Compound	Space group	System	Method	Remark	Result	expt.
NiAgCu<sub>2</sub>	I4/mmm	-	PET-OMat-S (machine-learned potential)	-	volume 13.0 Å³ per atom	-
Nb5Bi	Cmmm	(100) surface, 9.2 Å film	AM05	-	density of states within about 0.2 eV of the Fermi level 0.934 states/eV per atom	-
TiO2-II	Pbcn	Ce substituting for Ti, 1 in 8	HSE06	doubtful: it includes the strain energy of another functional's geometry	substitution energy -0.39 eV	-
ZnIn<sub>2</sub>MnO<sub>6</sub>	R3	-	evGW@r2SCAN	-	calculated widest gap near the Fermi level 3.972 eV; calculated gap between filled and empty levels 3.972 eV	-
MgSc<sub>2</sub>MoO<sub>6</sub>	R3	neutral oxygen self-interstitial (O<sub>i</sub>), 40-site supercell	PBEsol	-	net spin moment of the cell 6 μB; largest spin moment on one atom 0.935 μB	-
Hf3Zr3CoSb2	P-62m	neutral Sb vacancy, 27-atom cell, from the pure elements	HSE06	doubtful: it includes the strain energy of another functional's geometry	defect formation energy 4.68 eV	-
Y3ScO6	R-3	-	r2SCAN	-	median energy of the optical transitions 9.242 eV	-
bismuth oxide (010)	Pbcn	d<sub>slab</sub> = 10.4 Å	r2SCAN	-	surface energy 0.27 J/m²	-
HfZrO	P2<sub>1</sub>/c	titanium dopant on a zirconium site (Ti<sub>Zr</sub>), 1/8 substitution	HSE06	-	density of states within about 0.4 eV of the Fermi level 0.243 states/eV per atom	-
InP	P42/mnm	-	HISS	-	calculated band gap 1.88 eV	InP (phase not stated): band gap 1.34 eV (ion-implanted)
AgAlSe2	R-3m	-	PET-MAD-S 1.6 (machine-learned potential)	-	energy of formation -0.64 eV per atom	-
AuZn<sub>2</sub>Ga (110)	P4/mmm	d<sub>slab</sub> = 9.8 Å	HSE12	-	calculated band gap 0.00 eV	-
n = 2 Ruddlesden–Popper Sr<sub>3</sub>Ti<sub>2</sub>O<sub>7</sub>	-	gold dopant on a titanium site (Au<sub>Ti</sub>), 1/8 substitution	HSE06	doubtful	net spin moment of the cell 0.500 μB; largest spin moment on one atom 0.247 μB	-
Nb<sub>5</sub>W<sub>4</sub>	I4/mmm	zirconium dopant on a niobium site (Zr<sub>Nb</sub>) (8-fold site), 1/15 substitution	r2SCAN	-	lattice constant a 9.764 Å; lattice constant c 3.227 Å; mean distance from the doped site to its 8 nearest neighbours 2.876 Å; change in volume per atom 0.919 %	-
TaMnFeSn (110)	F-43m	d<sub>slab</sub> = 8.6 Å	HSE06	-	net moment 1.33 μB per atom	-
tellurium tetraiodide	P-1	neutral vacant iodine site (Va<sub>I</sub>) (site 4 of 4), supercell size: 30 atoms, chemical potential limit: I-rich	HSE06+D3(BJ)	doubtful: it includes the strain energy of another functional's geometry	defect formation energy 1.75 eV	-
Sr<sub>3</sub>Al<sub>2</sub>Ge<sub>4</sub> (110)	C2/m	d<sub>slab</sub> = 7.9 Å	r2SCAN	-	surface energy 0.80 J/m²	-
RuPtNiAl<sub>3</sub> (110)	P4mm	d<sub>slab</sub> = 6.4 Å	r2SCAN	-	surface energy 1.73 J/m²	-
ordered Fe<sub>3</sub>Sn<sub>0.5</sub>Si<sub>0.5</sub>	P4/mmm	antimony dopant on a tin site (Sb<sub>Sn</sub>), 1/4 substitution	PBEsol+DMFT	-	largest lasting moment of a d shell in the paramagnet 2.394 μB; largest instantaneous moment of a d shell 2.630 μB	-
alpha-MoO3	Pnma	Ge substituting for Mo, 12.5% Ge	HSE06	-	calculated widest gap near the Fermi level 1.869 eV; calculated gap between filled and empty levels 1.869 eV; net spin moment of the cell 2 μB; largest spin moment on one atom 0.864 μB	undoped MoO3 (orthorhombic alpha-MoO3, Pnma): band gap 3.2 eV
SnInS<sub>2</sub>Br	P2<sub>1</sub>/m	-	r2SCAN+rVV10	-	volume 27.7 Å³ per atom	-
Pd<sub>5</sub>SnP	P4/mmm	germanium dopant on a tin site (Ge<sub>Sn</sub>), 1/4 substitution	optB88-vdW	doubtful: it includes the strain energy of another functional's geometry	substitution energy 0.27 eV	-
copper aluminum diselenide	P4<sub>2</sub>/m	zinc dopant on a copper site (Zn<sub>Cu</sub>), 1/8 substitution	HLE16	-	net spin moment of the cell 0.997 μB; largest spin moment on one atom 0.350 μB	-
Hf2TiSe6	P-31m	-	LDA	-	density of states within about 0.2 eV of the Fermi level 0.164 states/eV per atom	-